{"formula": "rhombohedral BaTiO3", "sg": "R3m", "case": "neutral Ba vacancy, 35-atom cell, from the pure elements", "xc": "PBE", "remark": "doubtful: it includes the strain energy of another functional's geometry", "formation energy E_f [eV]": 8.4}
{"formula": "diamond-cubic Ge (001)", "case": "7.1 Å film with H-terminated surfaces", "xc": "PBEsol", "surface energy referenced to the bulk and molecular H2 [J/m2]": 0.598}
{"formula": "CdSnI3Br", "sg": "Cm, monoclinic", "case": "atomically thin sheet, 2-layer slab", "xc": "LDA", "remark": "doubtful", "CBM depth below vacuum [eV]": 4.5}
{"formula": "indium gallium arsenide InGa2As3", "sg": "P3m1, trigonal", "case": "(11-20) face, d_slab = 8.3 Å", "xc": "SevenNet-l3i5 (machine-learned potential)", "γ_surf [J/m2]": 0.5}
{"formula": "GeSi2O6", "sg": "C2, monoclinic", "case": "N_{O} (site 3 of 3), N doping level: 16.7%", "xc": "r²SCAN+D3(BJ)", "total magnetization of the cell [μB]": 1, "maximum spin magnetic moment on a single atom [μB]": 0.581}
{"formula": "In2NP", "sg": "P3m1", "case": "(11-20) surface, 5.7 Å film", "xc": "LDA", "CBM depth below vacuum [eV]": 4.9}
{"formula": "Pd2Ga", "sg": "Pnma", "xc": "PET-OMat-S (machine-learned potential)", "V/N [Å3/atom]": 15, "experimental value": "volume 14.43 Å³/atom (295 K, diffraction)"}
{"formula": "CuPt-ordered InGaSb2 (11-20)", "case": "d_slab = 11.4 Å", "xc": "PBE+D3(BJ)", "remark": "doubtful: it includes the strain energy of another functional's geometry", "γ_surf [J/m2]": 0.6}
{"formula": "indium aluminum zinc oxide InAlZnO4", "sg": "R3m, rhombohedral", "case": "(11-20) face, d_slab = 6.6 Å", "xc": "PBE+D3", "theoretical band gap [eV]": 1.7}
{"formula": "Pd3PtSiGe3", "sg": "Imm2, orthorhombic", "xc": "LDA", "remark": "doubtful: it includes the strain energy of another functional's geometry", "enthalpy of formation [eV per atom]": -0.5}
{"formula": "W2MoGeSi5", "sg": "Cm", "case": "(010) surface, 4.5 Å film", "xc": "PBEsol", "N(E) within ~0.2 eV of EF [states/eV per atom]": 0.528}
{"formula": "lithium antimonide Li3Sb", "sg": "Pm-3m, cubic", "case": "(111) face, d_slab = 9.5 Å", "xc": "LDA", "⟨dNN⟩ [angstrom]": 2.847, "film thickness (nucleus to nucleus) [angstrom]": 7.035, "closest atom–atom distance [angstrom]": 2.823}
{"formula": "NiSbSe", "sg": "P2_13, cubic", "xc": "r2SCAN", "remark": "doubtful: it includes the strain energy of another functional's geometry", "enthalpy of formation [eV per atom]": -0.3}
{"formula": "GeBi3SbTe7", "sg": "P3m1", "case": "neutral Te interstitial, 36-atom cell", "xc": "LDA", "theoretical ε(lowest unoccupied) − ε(highest occupied) [eV]": 0.092}
{"formula": "SnGeBi4Te8", "sg": "C2/m, monoclinic", "case": "atomically thin sheet, thickness 1 layer", "xc": "HSE06", "theoretical lowest direct band-gap energy E_dir [eV]": 1.313}
{"formula": "zirconium titanium niobium nitride Zr2Ti2NbN5", "sg": "C2/m, monoclinic", "case": "(100) face, d_slab = 4.5 Å", "xc": "PBEsol", "N(E) within ~0.2 eV of EF [states/eV per atom]": 0.652}